DFT results

crystal & symmetry & system & experimental value & theory & remark & volume [Å³ per atom] \\
\hline
MnCoPdNi & Pmm2 & - & - & SevenNet-l3i5 (machine-learned potential) & doubtful: it relaxed to a cell whose proportions differ from the given one's by over 8% & 12.2 \\
Sn3PtSe8 & P-3m1 & - & - & rev-vdW-DF2 & - & 24.7 \\
STeW & Pm, no. 6 & -1% biaxial strain in the (001) plane & - & rev-vdW-DF2 & - & 21.6 \\
Fe$_3$Mn$_2$Ni$_7$ & Fmmm, no. 69 & -1% biaxial strain in the (001) plane & - & MEAM (force field) & - & 11.3 \\
AlN$_2$Y & P3m1, no. 156 & - & - & LDA & - & 13.8 \\
HfN$_3$TiZr & P3m1, no. 156 & - & - & LDA & - & 10.7 \\
Fe$_2$MnPd$_3$ & P2/m, no. 10 & - & - & GGA-PBE & - & 14.3 \\
Al$_3$Hg & P$\bar{6}$m2, no. 187 & - & - & r²SCAN & - & 17.9 \\
ordered As$_2$S$_{1.5}$Se$_{1.5}$ & Cm, no. 8 & -0.75% biaxial strain in the (100) plane & - & PBE+D3(BJ) & - & 21.5 \\
C$_3$GeSi$_2$ & P6$_3$mc, no. 186 & -2.4% biaxial strain in the (11-20) plane & - & GGA-PBE & - & 10.6 \\
4H-germanium & - & +1.5% biaxial strain in the (0001) plane & unstrained Ge (Fd-3m): volume = 22.64 Å³/atom (298 K, diffraction) & GGA-PBEsol & - & 23.3 \\
Ge$_2$Si$_2$Ti$_3$V & Pmmm, no. 47 & - & - & r²SCAN & - & 14.8 \\
ordered Ge$_{1.5}$Si$_{1.5}$N$_4$ & P$\bar{6}$, no. 174 & -1% biaxial strain in the (0001) plane & - & SevenNet-l3i5 (machine-learned potential) & - & 11.4 \\
AlN$_3$Sc$_2$ & P$\bar{3}$m1, no. 164 & - & - & AM05 & - & 10.2 \\
Al$_3$Sn & Pm$\bar{3}$n, no. 223 & - & - & MACE-MPA-0 (machine-learned potential) & - & 20.0 \\
CuO$_4$Y$_2$ & I4/mmm, no. 139 & - & - & GGA-PBEsol & - & 12.1 \\